Within MACE-MPA-0 (machine-learned potential), CuGaO2 (space group P3m1, #156) is found to have a V/N of 13 Å^3/atom. Experiment gives CuGaO2 (R-3m) a volume of 11.32 Å³/atom (diffraction).

CaHF (space group F-43m, #216) was studied in DFT-PBE, where its V/N equals 14 Å^3/atom.

Al5Sb4Bi (space group I-4m2, #119) was studied in DFT-PBE, where its harmonic mean of the directional hole effective masses equals 0.128 m_e.

CsMnCl3 (space group R-3m, #166) (ε_[1-100] = +1.5%, uniaxial) was studied in DFT-PBEsol (remark: not the ground state), where its net magnetic moment μ equals 1.0 μB/atom.

Ba3Ni2MoO9 (space group P6_3/mmc, #194) was studied in PBE+U, where its net magnetic moment μ equals 0.1 μB/atom.

Within optB88-vdW, PdPt2Ni (space group Pmmm, #47) is found to have an E_f of 0.0 eV atom⁻¹.

TaW3Se6Te2 (space group Pm, #6) was studied in PBE+D3(BJ), where its density equals 9.494 g/cm^3, its mean NN distance equals 2.576 Å, its cell length a equals 5.835 Å, its b-axis lattice constant equals 3.371 Å, its lattice parameter c equals 13.00 Å and its conventional-cell β equals 90.82 °.

ordered Ge0.5Sn0.5C (space group R3m, #160) (ε_[0001] = +0.8%, uniaxial) was studied in PET-OMat-S (machine-learned potential), where its strain energy per atom equals 0.800 meV/atom and its axial stress under uniaxial loading (tensile positive) equals 2.182 GPa.

Within SevenNet-l3i5 (machine-learned potential), Zn3SeTe2 (space group Cmc21) is found to have an E_f of -0.5 eV atom⁻¹.

Within PET-OMat-S (machine-learned potential), TaNbCN (space group P3m1, #156) is found to have a K_0 of 281 GPa.

Sc3Al2InN6 (space group C2/m) was studied in MACE-MPA-0 (machine-learned potential), where its V/N equals 11 Å^3/atom.

LaYAl2O6 (space group P4/mmm) was studied in DFT-PBE, where its E_f equals -3.2 eV atom⁻¹.

Within DFT-PBEsol, Pd5InAs (space group P4/mmm) (+3% biaxial strain in the (001) plane) is found to have a cell length a of 4.110 Å, a lattice parameter c of 6.751 Å, a density of 10.51 g/cm^3, a mean NN distance of 2.600 Å, a shortest Pd–neighbor distance in the first coordination shell of 2.513 Å and a largest Pd–ligand distance in the first coordination shell of 2.906 Å. In the lab, unstrained Pd5InAs (tetragonal, P4/mmm) shows a = 3.966, c = 6.931 Å.

ordered NiGe0.25Si0.75 (space group R3, #146) was studied in DFT (LDA), where its E_f equals -0.4 eV atom⁻¹.

Within PBEsol+U, CsCl-type LiAg is found to have a near-Fermi-level density of states (DOS, window half-width ≈ 0.2 eV) of 0.300 states/eV per atom.

Within DFT-r2SCAN, MgCrFe4O8 (space group Imm2, #44) is found to have a net magnetic moment μ of 0.3 μB/atom.

wurtzite SiGe (space group P63mc) was studied in DFT-PBEsol, where its density equals 3.946 g/cm^3, its mean NN distance equals 2.393 Å, its cell length a equals 3.899 Å, its lattice parameter c equals 6.440 Å and its minimum nearest-neighbour distance for Si equals 2.393 Å.

In2AlB3N6 (space group P-6, #174) was studied in PET-OMat-S (machine-learned potential) (remark: doubtful: it includes the strain energy of another functional's geometry), where its E_f equals -0.4 eV atom⁻¹.

Within PET-OMAD-S+D3(BJ) (machine-learned potential), ordered Hf0.25Ti0.75O2 (space group P2, #3) ((001) biaxial strain, ε = +2%) is found to have a V/N of 11 Å^3/atom.

Within DFT-HSE06, CdZnSeTe (space group P3m1) (+0.5% biaxial strain in the (0001) plane) is found to have a theoretical band gap of 0.5 eV.

Within DFT-PBE, a free-standing 2D crystal of PbSe is found to have an average in-plane Young's modulus of the sheet of 47.59 N/m.

Within MACE-MPA-0+D3(BJ) (machine-learned potential), MoWS2Te2 (space group P-6m2) (+1.5% biaxial strain in the (0001) plane) is found to have a strain energy per atom of 4.936 meV/atom and a mean in-plane stress σ_∥ (positive = tensile) of 2.490 GPa.

GaAlNAs (space group P3m1, #156) was studied in DFT-PBE, where its near-Fermi-level density of states (DOS, window half-width ≈ 0.2 eV) equals 0.080 states/eV per atom.

ordered Hg0.4Zn0.6S0.6Se0.4 (space group R3m, #160) was studied in Stillinger-Weber (force field), where its V/N equals 23 Å^3/atom.

ordered W0.25Mo0.75Te2 (space group Pmm2, #25) (under biaxial strain of +2% in the (010) plane, other dimensions fixed) was studied in rev-vdW-DF2, where its mean NN distance equals 2.749 Å, its shortest Te–neighbor distance in the first coordination shell equals 2.748 Å and its largest Te–ligand distance in the first coordination shell equals 2.752 Å.

Hg2CrOF5 (space group P3_1, #144) was studied in PBE+U, where its V/N equals 15 Å^3/atom.

Within MACE-MPA-0 (machine-learned potential), ordered Cd0.5Hg0.25Zn0.25S (space group Cm, #8) is found to have a V/N of 23 Å^3/atom.

W3NbS4Te4 (space group Pm, #6) was studied in r²SCAN+D3(BJ), where its V/N equals 23 Å^3/atom.

Within PBE+D3(BJ), NaSH (space group P4/nmm, #129) is found to have an energy per atom referenced to the Pbcm structure of 23.41 meV/atom.

GeSi3 (space group R3m) was studied in DFT-PBEsol, where its polycrystalline shear modulus in the Voigt-Reuss-Hill approximation equals 57.87 GPa, its Young's modulus (Voigt–Reuss–Hill average) equals 141.3 GPa, its elastic stiffness c11 equals 169.0 GPa, its elastic stiffness c12 equals 46.26 GPa and its elastic stiffness c13 equals 37.54 GPa.

Within MACE-MPA-0 (machine-learned potential), ordered Mg0.25Cd0.25Zn0.5O (space group P3m1, #156) (P3m1 site ordering, fraction of unlike pairs = 20%) is found to have a V/N of 13 Å^3/atom.

Within r²SCAN+rVV10, MgSnSe2 (space group P4/nmm) is found to have a density of 4.331 g/cm^3, a mean NN distance of 2.710 Å, a cell length a of 5.153 Å, a lattice parameter c of 8.692 Å and a mean distance d_avg of the 4 nearest atoms from the Se site of 2.710 Å.